Computed values

r²SCAN+rVV10 gives PdCs2Br4 [Cmce] (no spin) a ΔE_f of -1.4 eV atom⁻¹. DFT-HSE06 gives LuAgRb2I6 [Fm-3m] a calculated band gap E_g of 3.2 eV. DFT-r2SCAN predicts that Cd2Fe(CN)6 [P-31m] has a V/N of 15 Å3/atom. DFT-r2SCAN gives NiCr2As3 [R-3c] a V/N of 16 Å3/atom. DFT-PBE predicts that NbCrBa2O6 [Fm-3m] has a ρ_calc of 6.47 g/cm^3, a decomposition energy (negative if stable) of 9 meV/atom and an E_coh per atom of 6.08 eV atom⁻¹. r²SCAN+rVV10 predicts that NbTlCs2Te4 [I-42m] has a V/N of 42 Å3/atom. DFT-r2SCAN predicts that Os2CrGe [Fm-3m] has a largest atomic magnetic moment of 2.20 μ_B, a volume magnetization μ_0M of 0.00 T, an unsigned degree of spin polarisation at E_F of 0.0 % and an energy by which FM order is favored over the best competing order of -56 meV per magnetic atom. DFT-PBE gives defect chalcopyrite Ga2CdSe4 a ρ_calc of 4.99 g/cm^3, a decomposition energy (negative if stable) of -18 meV/atom and an E_coh per atom of 2.98 eV atom⁻¹. In the lab, it shows a density of 5.32 g/cm³ (defect chalcopyrite). DFT-HSE06 predicts that Mn5SbTe8 [P3m1] has a calculated band gap E_g of 0.7 eV. r²SCAN+rVV10 gives ZrF4 [I4/mmm] a ρ_calc of 4.22 g/cm^3 and an E_coh per atom of 5.85 eV atom⁻¹. Experimentally, ZrF4 (C2/c) has a density of 4.5 g/cm³ and a cohesive energy of 5.85 eV per atom (heats of formation). PBEsol+U+V gives OsMn3O6 [P1] (element: Os) an average linear-response Hubbard U of 4.12 eV, a mean linear-response V (metal–ligand) of 0.94 eV and a d character of the VBM (PBEsol+U+V) of 32 %. DFT-PBE gives UB4 [Pmmm] a V/N of 10 Å3/atom. In experiments on UB4 (P4/mbm), the volume is 9.97 Å³/atom (diffraction). DFT-r2SCAN gives Sr2P2S6 [P2_1/c] a shear modulus μ of 17 GPa and a Young's modulus of elasticity of 43 GPa. G0W0 with the Wannier-Mott model (from r²SCAN) gives Ga4Sr3O9 [P-1] an energy of the lowest-lying direct excitonic state at the G₀W₀+BSE level of 5.09 eV. DFT-r2SCAN predicts that Y2Mg3Zn3 [R3m] has a net magnetic moment μ of 0.0 μB/atom. DFT-r2SCAN gives Cu9Cs10Br6Cl14 [Imm2] a ΔE_f of -1.4 eV atom⁻¹.